Simulation summary

Compound; Space group; Case; expt.; Method; Remark; Result
orthorhombic SiSe2; Ibam; +0.75% biaxial strain in the (001) plane; -; r2SCAN+D3(BJ); -; "hole effective mass m_h* harmonically averaged over directions 1.351 m_0; E_strain 0.174 meV per atom; mean in-plane stress σ_∥ (positive = tensile) 0.188 GPa"
Cu2O; Pn-3m; +3% shear strain between [001] and [110]; unstrained Cu2O (cuprite, Pn-3m): hole mass = 0.58 m_e; PBE; doubtful; hole effective mass m_h* harmonically averaged over directions 0.450 m_0
InGaC₃N₆; R3c; -; -; PBEsol; -; hole effective mass m_h* harmonically averaged over directions 1.894 m_0
TiSiC₂; R3m; -; -; LDA (VWN); -; hole effective mass m_h* harmonically averaged over directions 1.325 m_0
indium aluminum gallium oxide InAl₂GaO₆; R3; -; -; r2SCAN; doubtful; hole effective mass m_h* harmonically averaged over directions 1.718 m_0
ordered W₀.₅Mo₀.₅S₂; P6̄m2; -; -; PBE; -; hole effective mass m_h* harmonically averaged over directions 0.671 m_0
GaAl3N4; P-43m; +5.4% shear strain between [001] and [110]; -; LDA; -; "hole effective mass m_h* harmonically averaged over directions 0.706 m_0; E_strain 17.00 meV per atom; shear stress τ 9.676 GPa"
LaTaO4; P-4m2; on the lattice of LuTaO4; -; AM05; doubtful; hole effective mass m_h* harmonically averaged over directions 1.010 m_0